DFT results

rhombohedral Zn2HfGeO6 [R3, No. 146]
functional: MACE-MPA-0 (machine-learned potential)
bulk modulus: 165 GPa

tetragonal SiGe [I-4m2, No. 119], (001) plane strained biaxially by -0.8%
functional: DFT-PBEsol
volume: 21 Å³ per atom

WC-type NbN [P-6m2], at 9 GPa
functional: DFT-PBE
volume: 11 Å³ per atom
measured: NbN (P-6m2) at ambient pressure: volume 10.44 Å³/atom (diffraction)

monoclinic PtPdTe2S2 [P2/m, No. 10]
functional: DFT-PBEsol
formation energy: -0.4 eV per atom

zinc-blende MgSe [F-43m]
functional: DFT-r2SCAN
volume: 26 Å³ per atom

V2O2ClBr, sheet, +0.8% biaxial strain in its plane
functional: DFT-PBE
net magnetic moment: 0.7 μB per atom

cubic Mn3AlC [Pm-3m, No. 221], FM ordering
functional: DFT-PBEsol
formation energy: -0.3 eV per atom

tetragonal LuTlTe2 [I4/mcm, No. 140]
functional: PBE0
computed band gap: 2.2 eV